Formula; Symmetry; Case; Method; Result; lab value
phosphorus nitride dichloride; Ama2, No. 40; -; rev-vdW-DF2; volume 22.2 Å³ per atom; PNCl2 (Pnma): volume = 22.48 Å³/atom (120 K, diffraction)
B₂BaS₆Zr; R3̄, No. 148; -; r2SCAN+rVV10; net magnetic moment μ 0.00 μ_B/atom; -
Ac2SeS2; Pnma; gap: HSE06, wavelength: 589, thickness: 500; r2SCAN+D4; theoretical Kane parameter E_p for the transition across the lowest direct bandgap 0.00 eV; -
lanthanum strontium aluminate; I4mm, No. 107; -; r2SCAN; "Debye velocity v_D 4.32 km s⁻¹; maximum speed of sound in any direction 7.11 km s⁻¹; min. single-crystal sound speed (all directions) 3.49 km s⁻¹; characteristic acoustic impedance of the polycrystalline material 40.9 MRayl; κ_min (Cahill, 300 K) 1.22 W/(m K)"; -